Compound; Symmetry; Case; Theory; Result; experiment
Pb2TeBr2; R-3m; on the lattice of Pb2TeI2; rVV10; softest optical mode frequency at q = 0 (negative if unstable) 35.72 cm^-1; -
In₄AlP₅; R3m; -; PET-OMAD-S (machine-learned potential); softest optical mode frequency at q = 0 (negative if unstable) 39.65 cm^-1; -
Al₂NP; Pmc2₁; at 12 GPa; PBEsol; "softest optical mode frequency at q = 0 (negative if unstable) 107.9 cm^-1; average lattice thermal conductivity at 300 K 45.77 W/m-K; average κL at 300 K (isotopically pure) 45.77 W/m-K"; -
InGaAl₃As₅; Imm2; -; r2SCAN; "softest optical mode frequency at q = 0 (negative if unstable) 54.45 cm^-1; ε∞ (isotropic average) 9.473; orientationally averaged refractive index in the long-wavelength limit 3.078"; -
ScSbSe₃; P2₁/m; +2% uniaxial strain along [100]; r²SCAN+D3(BJ); "cell parameter a 7.136 Å; cell length b 3.871 Å; cell parameter along the c axis 9.561 Å; mass density 5.076 g/cc; mean nearest-neighbour (NN) spacing 2.677 Å; minimum first-shell coordination distance d_min of Sc 2.698 Å"; -
K₃RbAu₂Sb₂; Pm; -; r2SCAN; "hole effective mass mh* harmonically averaged over directions 1.294 mₑ; Voigt–Reuss–Hill shear modulus 8.03 GPa; polycrystalline Young's modulus (Hill) 21.02 GPa; isotropic Poisson ratio (VRH) 0.309; longitudinal wave velocity of the polycrystalline aggregate 2.414 km s⁻¹"; -
TiCo₂ZnGe₂; P-3m1; -; LDA; calculated bandgap 0.00 eV; -
NaAg₄Br₅; I4/mmm; -; PBEsol; "elastic stiffness constant C13 32.35 GPa; elastic stiffness constant C33 71.89 GPa; elastic stiffness constant C44 7.69 GPa; isotropic Poisson ratio (VRH) 0.384; longitudinal wave velocity of the polycrystalline aggregate 3.117 km s⁻¹; polycrystalline transverse sound velocity 1.353 km s⁻¹"; -
IrSn₂; I4/mcm; -; r2SCAN; volume 19.8 Å³/atom; IrSn2 (Fm-3m): volume = 21.22 Å³/atom (diffraction)
CSi₉; I-4; -; r2SCAN; hole effective mass mh* harmonically averaged over directions 0.339 mₑ; -
KB₃S₅; P1; -1.2% uniaxial strain along [010]; HSE06; calculated bandgap 3.56 eV; -
TiO₃; R-3m; -; HSE06; calculated bandgap 0.00 eV; -